Simulation summary

According to PET-MAD-S 1.6+D3(BJ) (machine-learned potential), Sb replacing Si (SbSi) (site 2 of 3) in SnSi3C4 (#156) (sublattice concentration 1/12) has a substitution energy E_sub of 3.14 eV.

According to TPSS, Cl substituting for O (next to 1 Al and 2 Ta) in AlTaO4 (Pbcn) (3.12% Cl) has a calculated largest energy gap near the Fermi level of 3.366 eV and a calculated HOMO-LUMO energy gap ΔE_HL of 0.000 eV.

At the r2SCAN level, a neutral N-site vacancy (VN) in SrN2 (#139) (N-rich limit, 24-atom supercell) shows an energy of formation of 0.86 eV.

At the r2SCAN+D3(BJ) level, a neutral Mo-on-Ta antisite defect (MoTa) (site 2 of 2) in Ta2TiMoS8 (#25) (24-atom supercell, referenced to the pure elements) shows an energy of formation of 0.64 eV.

At the PET-MAD-S 1.6+D3(BJ) (machine-learned potential) level, ScInGaN3 (#8) shows a formation energy from the elements of -0.81 eV atom⁻¹.

At the r2SCAN+SOC level, the (101) surface of Na2Au (I4/mcm) (6.5 Å film) shows a DOS within ~0.2 eV of E_F of 0.293 states/eV per atom.

At the PBE0@PBE level, the (1 1 0) surface of HfSiO4 (#216) (film 5.8 angstroms in thickness) shows a calculated band gap E_g of 3.44 eV. Experimentally, bulk HfSiO4 (amorphous) has a band gap of 6.0 eV.

According to PBE, ZrTiSi2 (#31) has an a-axis lattice constant of 3.729 Å, a b lattice parameter of 6.768 Å, a c-axis length of 5.184 Å, a calculated density of 4.957 g/cm³, a mean distance to the closest neighbouring atom of 2.545 Å and a minimum atomic pair distance r_min of 2.442 Å.

At the PBE level, Li2ZnCdAs2 (#115) shows an isotropic shear modulus μ (Hill approximation) of 34.00 GPa, a Young's modulus (Voigt–Reuss–Hill average) of 83.43 GPa, a ΔE_mix vs. F-43m LiCdAs and F-43m LiZnAs of 7.246 meV per atom, a Poisson's ratio (Voigt–Reuss–Hill average) of 0.227, a polycrystalline longitudinal elastic wave velocity v_l of 4.445 km/s and a v_t (polycrystal) of 2.641 km/s.

At the PBEsol level, the (001) surface of Ni3In2Bi2 (C2/m) (5.1 Å film) shows a mean distance to the closest neighbouring atom of 2.599 Å, a film thickness (nucleus to nucleus) of 3.567 Å and a minimum atomic pair distance r_min of 2.574 Å.

At the r2SCAN level, the (11-20) surface of Cd3Zn2S3Se2 (#160) (film 8.1 angstroms in thickness) shows an ionization potential (IP) of 6.13 eV.

According to PBEsol, B replacing Si (BSi) in SiCO4 (#20) (sublattice concentration 1/4) has an a-axis lattice constant of 6.200 Å, a b lattice parameter of 6.201 Å, a c-axis length of 6.078 Å, a mean distance between the dopant and its 4 nearest neighbours of 1.471 Å and a change in cell volume per atom of -4.542 %.

At the LAK level, a sheet of MgSnI6 shows an electron affinity (EA) of 5.15 eV.

According to rigid-ion Morse (force field), the (100) surface of ZnSnO3 (C2/m) (6.3 Å film) has a surface energy per unit area of 1.00 J/m^2.

According to B3LYP, C replacing N (CN) (site 2 of 4) in α-Si3N4 (#159) (sublattice concentration 1/16) (remark: doubtful: the run may have ended in a false, metastable or unconverged electronic or spin state) has a calculated largest energy gap near the Fermi level of 3.889 eV, a calculated HOMO-LUMO energy gap ΔE_HL of 0.000 eV, a total spin moment per cell of 0.000 μB and a highest spin moment of any atom of 0.000 μB. In experiments on undoped Si3N4 (P31c), the optical gap is 5.6 eV (powder, diffuse reflectance edge).

At the optB88-vdW level, a sheet of CaAsTe3 (#148) (layer count 3) shows an ionization potential (IP) of 5.66 eV.

At the PBEsol level, SnSiC2 (#160) shows an atomic volume of 13.0 A^3/atom.

According to PBEsol, a neutral Nb-site vacancy (VNb) in BNbO4 (#141) (36-atom supercell, referenced to the pure elements) has an energy of formation of 17.40 eV.

At the PBEsol level, the (1 0 0) surface of In2SeS (#31) (film 6.0 angstroms in thickness) shows a surface energy per unit area of 0.59 J/m^2.

According to r2SCAN, the (0 0 1) surface of Ta2NbSi6 (#21) (film 19.7 angstroms in thickness) has a DOS within ~0.2 eV of E_F of 0.528 states/eV per atom.

According to PET-OMAD-S (machine-learned potential), a neutral Ge vacancy (site 2 of 3) in Si2CGe (Cm) (36-atom cell, from the pure elements) has an energy of formation of 1.22 eV.

According to SCAN, the (110) surface of SnSi2 (I4/mmm) (11.8 Å film) (remark: doubtful: the k-mesh, or the interpolation on it, may be too coarse) has a DOS within ~0.2 eV of E_F of 0.381 states/eV per atom.

At the LDA (VWN) level, the (1 1 1) surface of L12 CoPd3 (film 6.7 angstroms in thickness) shows a DOS within ~0.2 eV of E_F of 1.631 states/eV per atom, a spin polarization around the Fermi energy of -70.47 % and a highest spin moment of any atom of 2.157 μB.

At the PBEsol level, Ga2NAs (#156) shows an atomic volume of 16.6 A^3/atom.

At the r2SCAN level, ferroelectric LiNbO3 (R3c) shows a mean clamped-ion dielectric constant of 4.902, a long-wavelength index of refraction (isotropic average) of 2.214 and an optical birefringence (extraordinary minus ordinary) of -0.057. In the lab, LiNbO3 (R3c) shows an electronic permittivity of 4.5 (single crystal, at 1060 nm, square of refractive index at 1.06 um), a refractive index of 2.2 (average index) and a size of the birefringence of 0.0898 (single crystal, at 650 nm).

According to r2SCAN, AlInN2 (Cm) (remark: doubtful: it includes the strain energy of another functional's geometry) has a formation energy from the elements of -0.83 eV atom⁻¹.

At the PBEsol level, Bi replacing Mo (BiMo) (site 1 of 2) in WMo3N4 (#164) (with 8.33% bismuth) shows an a-axis lattice constant of 2.873 Å, a c-axis length of 11.48 Å, a mean distance between the dopant and its 6 nearest neighbours of 2.386 Å and a change in cell volume per atom of 3.916 %.

At the PBE level, Zn replacing Al (ZnAl) in a sheet of AlBP2 (sublattice concentration 1/8) shows a calculated largest energy gap near the Fermi level of 1.445 eV and a calculated HOMO-LUMO energy gap ΔE_HL of 0.000 eV.

At the PBE+D3(BJ) level, S replacing I (SI) (6-fold site) in KYF2I2 (#160) (sublattice concentration 1/8) (remark: doubtful: the moment doesn't fit the electron count, so bands are partly filled on this k-mesh) shows a total spin moment per cell of 0.556 μB and a highest spin moment of any atom of 0.122 μB.

At the RPBE level, Co2Ni2AlIn3 (I4mm) shows a DOS within ~0.4 eV of E_F of 0.544 states/eV per atom, a spin polarization around the Fermi energy of -5.03 % and a highest spin moment of any atom of 0.715 μB.

At the LDA level, a (11-20) film of InGaN2 (around 8 Å in thickness, indices relative to the ordered structure's axes, outermost In exchanged for Sc) shows a mean distance to the closest neighbouring atom of 1.938 Å, a geometric thickness (center to center of the outermost atoms) of 6.815 Å and a d_NN between a substituted site and the rest of the film of 1.980 Å.

According to PET-MAD-S 1.6 (machine-learned potential), a sheet of 1T-SnSSe (1 monolayer) (remark: doubtful: it includes the strain energy of another functional's geometry) has a formation energy from the elements of -0.43 eV atom⁻¹.